Within HSE06@PBE, cubic Rb₂S (at 1.5 GPa) is found to have a computed band gap of 3.04 eV.
Within r²SCAN0, Zn₃SSeTe in P3m1, trigonal is found to have a computed band gap of 2.24 eV.
Within HSE06@PBE, BiI₃ in P3̄1m, trigonal is found to have a computed band gap of 2.79 eV. Measurements on BiI3 (R-3) find a band gap of 1.7 eV.
Ca₂TiSnO₆ in P4/mmm, tetragonal (on the lattice of Pb2TiSnO6) was studied in PBEsol, where its computed band gap equals 1.71 eV.
Mg₃PAs in Pmm2, orthorhombic (+1.5% biaxial strain in the (010) plane) was studied in HSEsol, where its computed band gap equals 1.94 eV.
BaSrZrSnO₆ in P4₂/mmc, tetragonal was studied in PBE0@PBE, where its computed band gap equals 6.87 eV.
Hf₂W₂AlC₃ in P3̄m1, trigonal (-3% biaxial strain in the (0001) plane) was studied in r2SCAN, where its computed band gap equals 0.00 eV.
Ti₃Zn in Pm3̄m, cubic (on the lattice of Ti3Ag) was studied in revPBE, where its computed band gap equals 0.00 eV.
Within PBE+D3(BJ), Mo₂S₂SeTe in P3m1, trigonal is found to have a computed band gap of 0.32 eV.
wurtzite InSb in P6₃mc, hexagonal (+1.5% shear strain between [0001] and [11-20]) was studied in WC, where its computed band gap equals 0.00 eV. When unstrained InSb (sphalerite, F-43m) is measured, the band gap is 0.18 eV (at Γ).
Within rVV10, GeBi₂Sb₂Se₇ in P3m1, trigonal (remark: doubtful: the gap is so narrow that the bands may be crossed or inverted) is found to have a computed band gap of 0.09 eV.
Within BLYP+U, infinite-layer CaCoO₂ in P4/mmm, tetragonal (+1.6% uniaxial strain along [100]) is found to have a computed band gap of 0.00 eV.
CdI2-type HfSe₂ (-1.5% biaxial strain in the (0001) plane) was studied in PBEsol, where its computed band gap equals 0.00 eV. In experiments on unstrained HfSe2 (P-3m1), the band gap is 1.1 eV.
Within PW91, InGa₄AlN₆ in Cm, monoclinic is found to have a computed band gap of 1.78 eV.
CdZn₃S₄ in P3m1, trigonal was studied in GW (G0W0 from PBEsol), where its computed band gap equals 2.61 eV. Experimentally, Cd0.25Zn0.75S (alloy, P63mc) has a band gap of 3.2 eV (film, optical absorption).
NbW₅ in Cmmm, orthorhombic (at 3 GPa) was studied in r2SCAN, where its computed band gap equals 0.00 eV.
A free-standing 2D crystal of WSe₂ (on the lattice of WS2) was studied in PBE0@PBE, where its computed band gap equals 2.59 eV.
W₂S₃Te in Pmc2₁, orthorhombic (-3.6% uniaxial strain along [100], other dimensions held) was studied in HSE06@PBE, where its computed band gap equals 1.24 eV.
Within GW (G0W0 from PBE), rock-salt KI is found to have a computed band gap of 6.27 eV. Measurements on KI (Fm-3m) find an optical gap of 5.8 eV (lowest absorption peak).
HfZrO₄ in P3̄m1, trigonal was studied in LDA (VWN), where its computed band gap equals 3.96 eV.
K₂NaYF₆ double perovskite was studied in HSE06@PBE, where its computed band gap equals 8.42 eV.
rutile CrO₂ in P4₂/mnm, tetragonal (-2.4% biaxial strain in the (110) plane, other dimensions held) was studied in PBEsol, where its computed band gap equals 0.00 eV.
AgCu₂Sn in Amm2, orthorhombic (+2% biaxial strain in the (100) plane) was studied in r2SCAN, where its computed band gap equals 0.00 eV.
In₄P₃As in Cm, monoclinic was studied in HSE06@PBE, where its computed band gap equals 1.05 eV.
B₅Sb₃As₂ in Imm2, orthorhombic was studied in PBEsol, where its computed band gap equals 0.55 eV.
CaPbZr₂O₆ in I4̄2m, tetragonal was studied in r2SCAN, where its computed band gap equals 3.82 eV.
TiSnO₄ in Pnc2, orthorhombic was studied in GW (G0W0 from PBE), where its computed band gap equals 4.20 eV.
In3B2P2As3 in R3m was studied in LDA, where its computed band gap equals 0.00 eV.
MgCdSn2O6 in R3 (+2% uniaxial strain along [1-100], other dimensions held) was studied in PBEsol, where its computed band gap equals 1.57 eV.
CdZnS2 in Cm was studied in mBJ, where its computed band gap equals 3.02 eV.
Within HSE06@PBE, InGaAlAs₃ in Cm, monoclinic is found to have a computed band gap of 1.22 eV.
PdAu₅Al₆ in C2/m, monoclinic (on the lattice of PdNi5Al6) was studied in PBEsol, where its computed band gap equals 0.00 eV.